DFT results

In experiments on Fe2GeO4 (Fd-3m), a = 8.409 Å (brunogeierite). spinel Fe₂GeO₄ was studied in B3LYP, where its cell length a equals 8.494 Å.
Within rev-vdW-DF2, Reuss's bound, as under hydrostatic pressure, α-quartz-type GaAsO4 (P3121) is found to have an incompressibility of 36 GPa.
CrP₄ (C2/c, No. 15) was studied in BEEF-vdW, where its longitudinal sound speed cl equals 7.35 km/s, its shear wave velocity equals 4.76 km/s and its Debye characteristic temperature equals 608 K.
Rb₂ZrF₆ (P3̄m1, No. 164) was studied in vdW-DF2, where its formation energy per atom equals -3.70 eV/atom.
Cs₂AgBiCl₆ double perovskite (Fm3̄m, No. 225) was studied in rev-vdW-DF2, where its formation energy per atom equals -1.51 eV/atom.
Experimentally, NdScO3 (Pnma) has a volume of 12.91 Å³/atom (diffraction). NdScO3 (Pnma) was studied in rev-vdW-DF2, where its mean atomic volume equals 13.0 A^3/atom.
LiYF₄ (I4₁/a, No. 88) was studied in r2SCANh (remark: the highest polar mode's), where its zone-center TO phonon frequency equals 451 cm-1.
Within AM05, zircon GdVO₄ (remark: in its own antiferromagnetic order) is found to have a magnetic moment per atom of 0.00 μB per atom.
As measured, Gd4GaSbS9 (Aea2) has a band gap of 2.41 eV (orthorhombic). Gd4GaSbS9 (Aea2) was studied in PBE0, where its theoretical E_gap equals 3.82 eV.
Experimentally, Ba2YGaTe5 (Cmc21) has a volume of 34.73 Å³/atom (153 K, diffraction). Within rVV10, Ba2YGaTe5 (Cmc21) is found to have a mean atomic volume of 36.5 A^3/atom.
Ni₃Sn₄ (C2/m, No. 12) was studied in r2SCAN+D3, where its incompressibility equals 118 GPa.
Within revTPSS, LaRh (Cmcm) is found to have a cell length a of 3.942 Å, a cell length b of 11.166 Å and a length of lattice vector c of 4.178 Å.
Within SCAN, PdCrO₂ (R3̄m, No. 166) is found to have a shear modulus of a randomly oriented polycrystal of 76.9 GPa, an orientation-averaged Young's modulus of 204 GPa, a polycrystalline Poisson's ratio ν of 0.326, an elastic stiffness c11 of 266 GPa, an elastic stiffness c12 of 108 GPa and an elastic stiffness c13 of 140 GPa.
In the lab, B4C (R-3m) shows a = 5.6, c = 12.07 Å. Within r2SCAN+D4, rhombohedral B₄C (R3̄m, No. 166) is found to have a cell length a of 5.620 Å and a length of lattice vector c of 12.048 Å.
In the lab, ZnGa2Se4 (I-4) shows a = 5.496, c = 10.99 Å (defect chalcopyrite, 298 K, structure uncertain). defect chalcopyrite ZnGa₂Se₄ was studied in RPBE, where its cell length a equals 5.733 Å and its length of lattice vector c equals 11.225 Å.
In experiments on AgGaTe2 (I-42d), a = 6.3 Å (chalcopyrite, 300 K). AgGaTe2 (I-42d) was studied in RPBE, where its cell length a equals 6.512 Å and its length of lattice vector c equals 12.464 Å.
huntite-type GdFe₃(BO₃)₄ was studied in revPBE (remark: in its own antiferromagnetic order), where its magnetic moment per atom equals 0.00 μB per atom.
In the lab, BaSe (Fm-3m) shows a band gap of 3.6 eV. rock-salt BaSe (Fm3̄m, No. 225) was studied in r2SCANh, where its theoretical E_gap equals 2.92 eV.
Within r2SCAN+rVV10, NbFeSb half-Heusler is found to have a mean atomic volume of 17.2 A^3/atom.
Ce₁₅B₈N₂₅ (R3̄c, No. 167) (at the r2SCAN geometry) was studied in HSE06, where its theoretical E_gap equals 0.16 eV.
In the lab, HfN (Fm-3m) shows a = 4.52 Å (fcc). Within revPBE+D3, rock-salt HfN (Fm3̄m, No. 225) is found to have a cell length a of 4.508 Å.
In the lab, IrS2 (Pnma) shows a band gap of 0.9 eV (powder, 300 K, optical absorption). IrS₂ (Pnma, No. 62) was studied in rVV10, where its theoretical E_gap equals 0.40 eV.
Experimentally, GeI2 (P-3m1) has a band gap of 2.59 eV (optical measurement). Within G0W0 from HSE06, 1T-GeI₂ (geometry: r2SCAN-rVV10) is found to have a theoretical minimum direct band gap of 3.00 eV.
Within rVV10, orthorhombic La₄Ni₃O₁₀ (Cmce, No. 64) (remark: in its own antiferromagnetic order) is found to have a magnetic moment per atom of 0.00 μB per atom.